Formula & Symmetry & Case & experimental value & Theory & Remark & Result \\
\hline
tetragonal hafnium oxide & - & - & HfO2 (P21/c): volume = 11.53 Å³/atom (diffraction) & MACE-MPA-0 (machine-learned potential) & - & volume 11.3 Å³ per atom \\
monoclinic AlTaO$_{4}$ (aluminum tantalate) & C2/m, #12 & V$_{\mathrm{Al}}^{0}$, 36-atom cell, μ$_{i}$ = μ$_{i}$(pure element) & - & LDA & doubtful: it includes the strain energy of another functional's geometry & formation energy 14.03 eV \\
monoclinic HfSSe & P2$_{1}$/m, #11 & two-dimensional crystal, 2 monolayers & - & HSE06@PBE & - & calculated smallest direct gap 1.680 eV \\
CeNi2Ge2 & I4/mmm & Ga substituting for Ge, 25% Ga & - & r²SCAN & - & density of states within about 0.4 eV of the Fermi level 1.632 states/eV per atom \\
rhombohedral CoAl (cobalt aluminide) & R$\bar{3}$m, #166 & - & - & GGA-PBE & - & density of states within about 0.2 eV of the Fermi level 0.873 states/eV per atom; mean Fermi velocity 3.518 10⁵ m/s; spin polarisation near the Fermi level -32.00 %; largest spin moment on one atom 0.683 μB \\
tetragonal ordered In$_{0.5}$Ga$_{0.25}$Al$_{0.25}$P & P$\bar{4}$2m, #111 & In$_{\mathrm{Ga}}^{0}$, 32-atom cell, μ$_{i}$ = μ$_{i}$(pure element) & - & MACE-MPA-0 (machine-learned potential) & - & formation energy 0.37 eV \\
monoclinic ordered Ta$_{0.5}$Nb$_{0.5}$W & P2/m, #10 & Zr$_{\mathrm{Ta}}$, 25% Zr doping & - & GGA-PBEsol & - & lattice constant a 2.798 Å; lattice constant b 4.540 Å; lattice constant c 5.316 Å; mean distance from the doped site to its 8 nearest neighbours 2.810 Å; change in volume per atom 1.001 % \\
monoclinic BaS$_{2}$ (barium disulfide) & C2/c, #15 & (010) surface, 4.8 Å thin film & - & MACE-MPA-0+D3(BJ) (machine-learned potential) & - & surface energy 0.57 J/m² \\
Ta3Mo2WN6 & P3 & - & - & rVV10 & doubtful: it includes the strain energy of another functional's geometry & formation energy -0.72 eV per atom \\
trigonal Si$_{2}$CGe & P3m1, #156 & (11$\bar{2}$0) surface, 3.5 Å thin film & - & GGA-PBEsol & - & density of states within about 0.2 eV of the Fermi level 0.180 states/eV per atom \\
In3GaSb3P & Pm & - & - & WC & - & calculated band gap 0.00 eV \\
cubic ordered KBr$_{0.25}$Cl$_{0.75}$ & Pm$\bar{3}$m, #221 & - & - & HSE03 & doubtful: it includes the strain energy of another functional's geometry & energy of mixing from KCl and KBr in the Fm-3m structure 7.338 meV/atom \\
HfTiO4 & P-421m & (100) surface, 7.1 Å film & - & GGA-PBEsol & - & ionization potential 7.58 eV \\
double perovskite barium yttrium tantalate & Fm$\bar{3}$m, #225 & (110) surface, 9.0 Å thin film & - & PET-OMat-S (machine-learned potential) & - & surface energy 1.24 J/m² \\
monoclinic Ta$_{2}$PdSe$_{6}$ & C2/m, #12 & two-dimensional crystal, 1-layer slab & - & rev-vdW-DF2 & - & formation energy -0.60 eV per atom \\
alpha-tin monoxide & P4/nmm, #129 & H$_{\mathrm{O}}$, biaxial ε$_{∥}$ = -0.75% on (001), 25% H & - & PBEsol+D3(BJ) & - & density of states within about 0.4 eV of the Fermi level 0.307 states/eV per atom \\
antifluorite magnesium stannide & - & (111) surface, 11.8 Å thin film & - & LDA & doubtful: it includes the strain energy of another functional's geometry & surface energy 0.53 J/m² \\
ordered Sn$_{0.25}$Ge$_{0.75}$S$_{1.25}$Se$_{0.75}$ & - & two-dimensional crystal & - & HSE06 & - & calculated band gap 0.90 eV \\
monoclinic CoPdSi$_{2}$ & P2$_{1}$, #4 & (100) surface, 4.6 Å thin film & - & GGA-PBEsol & - & work function 4.79 eV \\
rutile-type zirconia & - & (100) surface, 9.7 Å thin film & - & GGA-PBE & - & ionization potential 7.24 eV \\
hexagonal AgIn & P$\bar{6}$m2, #187 & (11$\bar{2}$0) surface, 7.9 Å thin film & - & GGA-PBEsol & - & mean distance to the nearest neighbour 2.807 Å; distance between the film's outermost nuclei 6.539 Å; shortest distance between two atoms 2.781 Å \\
tetragonal MgAgSb (magnesium silver antimonide) & I$\bar{4}$m2, #119 & H$_{\mathrm{i}}^{0}$, (001) biaxial strain ε = +1.2%, 24-atom cell, relative to the pure elements & - & PET-MAD-S 1.6 (machine-learned potential) & - & formation energy 1.25 eV \\
orthorhombic TiIrO$_{4}$ & Cmmm, #65 & - & - & GGA-PBEsol & - & density of states within about 0.2 eV of the Fermi level 0.371 states/eV per atom \\
triclinic ordered ZnSn$_{0.25}$Si$_{0.25}$Ge$_{0.5}$N$_{2}$ & P1, #1 & - & - & GGA-PBEsol & - & density 5.989 g/cm³; mean distance to the nearest neighbour 1.878 Å; lattice constant a 5.207 Å; lattice constant b 5.500 Å; lattice constant c 6.445 Å; mean distance from Sn to its 4 nearest neighbours 2.047 Å \\